With r2SCAN, we obtain for CaCo3B2 (P6/mmm) a volume of 10.6 Å³ per atom.
Calculations on Y4N2O3 (C2/m) with MACE-MPA-0 (machine-learned potential) yield a volume of 16.0 Å³ per atom.
With PET-OMAD-S (machine-learned potential), we obtain for AgAlS2 (P3m1) (-0.75% biaxial strain in the (11-20) plane) a volume of 17.7 Å³ per atom. When unstrained AgAlS2 (P3m1) is measured, the volume is 18.14 Å³/atom (diffraction).
With MACE-MPA-0 (machine-learned potential), we obtain for Ba3Zr2PbO9 (P-3m1) a volume of 15.7 Å³ per atom.
With rVV10, we obtain for Bi8Te9S3 (Pm) a volume of 34.6 Å³ per atom.
With OFR2, we obtain for CuAl5 (P-3m1) a volume of 15.0 Å³ per atom.
Calculations on InAlSe2 (Pnma) with PBEsol yield a volume of 26.3 Å³ per atom.
Calculations on Mo6B3C (Amm2) with r2SCAN+SOC yield a volume of 11.2 Å³ per atom.
Calculations on SrAg2Cu (R3m) with r2SCAN+SOC yield a volume of 23.4 Å³ per atom.
With HSE06, we obtain for ZnV2O6 (C2) a volume of 13.6 Å³ per atom.
With LDA, we obtain for BaSiF6 (R-3m) (+1% uniaxial strain along [0001]) a volume of 12.2 Å³ per atom. Experiment gives unstrained BaSiF6 (R-3m) a volume of 13.08 Å³/atom (diffraction).
Calculations on AlCuN (P4/nmm) (at 12 GPa) with HSE06 yield a volume of 9.5 Å³ per atom.